| Crystal | Symmetry | Case | Functional | Average volume per atom [Å3/atom] | experiment |
|---|---|---|---|---|---|
| tetragonal TaAlBiKO6 | P4mm | - | GGA-PBE | 12.3 | - |
| cubic Fe2Lu | Fd-3m | - | GGA-PBEsol | 14.5 | - |
| triclinic ordered Sn0.75Ge0.75Si1.5N4 | P1 | under biaxial strain of -2.25% in the (010) plane | GGA-PBEsol | 12.1 | - |
| trigonal ordered Si2.5Ge0.5C2 | P3m1 | under 16 GPa pressure | r²SCAN | 10.9 | - |
| monoclinic ordered Zr0.4Ti0.6N | C2/m | -1.2% strain applied along the [001] axis | SevenNet-l3i5 (machine-learned potential) | 10.7 | - |
| orthorhombic Si2CN4 | Aea2 | under biaxial strain of -1.2% in the (001) plane | GFN1-xTB (tight binding) | 14.1 | - |
| SiC | P-6m2 | - | GGA-PBEsol | 8.9 | SiC (R3m): volume 10.36 Å³/atom (diffraction) |
| hexagonal IrPdGe | P63/mmc | - | GGA-PBEsol | 14.3 | - |
| Ga3AlN4 | R3m | - | PET-MAD-S 1.6 (machine-learned potential) | 11.1 | - |
| Zr10Al3Sn3 | P-62m | - | SevenNet-0 (machine-learned potential) | 22.2 | - |
| orthorhombic VHfS4 | Cmmm | - | GGA-PBEsol | 19.6 | - |
| tetragonal CuCoLi2O4 | I-4m2 | - | GGA-PBEsol | 8.2 | - |
| Bi2Sb4Se2Te7 | Cm | -3% biaxial strain in the (100) plane | PBE+D3(BJ) | 29.7 | - |
| tetragonal Co2CaP2 | I4/mmm | - | MACE-MPA-0 (machine-learned potential) | 14.0 | - |
| trigonal ZnSnO2 | P3m1 | under 12 GPa pressure | GGA-PBEsol | 13.0 | - |
| rhombohedral NiMgO2 | R-3m | under biaxial strain of -2.4% in the (0001) plane | GGA-PBEsol | 8.8 | - |
| GeSi3 | P2/m | +2.4% biaxial strain in the (001) plane | Tersoff (force field) | 21.3 | - |
| rhombohedral ordered PbSnS1.5Se0.5 | R3m | - | PET-MAD-S 1.6 (machine-learned potential) | 26.4 | - |
| beta-dimagnesium silicide | - | - | CHGNet 0.3.0 (machine-learned potential) | 21.5 | volume 21.22 Å³/atom (diffraction) |
| tetragonal copper gallium ditelluride (CuGaTe2) | P4/mmm | - | GGA-PBE | 23.8 | - |
| GdErV2O8 | I-4m2 | - | GGA-PBE | 13.8 | - |
| trigonal Al4Ir2Ru2Mo | P3m1 | +3% strain applied along the [0001] axis | SCAN | 16.6 | - |
| cubic stannic sulfide (SnS2) | Pa-3 | - | PET-MAD-S 1.6 (machine-learned potential) | 21.2 | - |
| orthorhombic titanium orthosilicate (TiSiO4) | Pmn21 | - | MACE-MPA-0 (machine-learned potential) | 9.3 | - |